Calculated properties

CsTe2O6 in R-3m, +1% biaxial strain in the (11-20) plane; PBEsol; average volume per atom: 16.1 Å³/atom [expt.: unstrained CsTe2O6 (R-3m): volume = 15.55 Å³/atom (298 K, diffraction)]
trigonal Se in P3_121; PBE+D3(BJ); average volume per atom: 24.4 Å³/atom [expt.: volume = 27.26 Å³/atom (diffraction)]
orthorhombic W2HfVS8 in Pmm2; PBE+D3(BJ); average volume per atom: 18.0 Å³/atom
wurtzite AlAs in P6_3mc, under biaxial strain of +2.4% in the (10-10) plane; r2SCAN; average volume per atom: 23.7 Å³/atom [expt.: unstrained AlAs (F-43m): volume = 22.67 Å³/atom (diffraction)]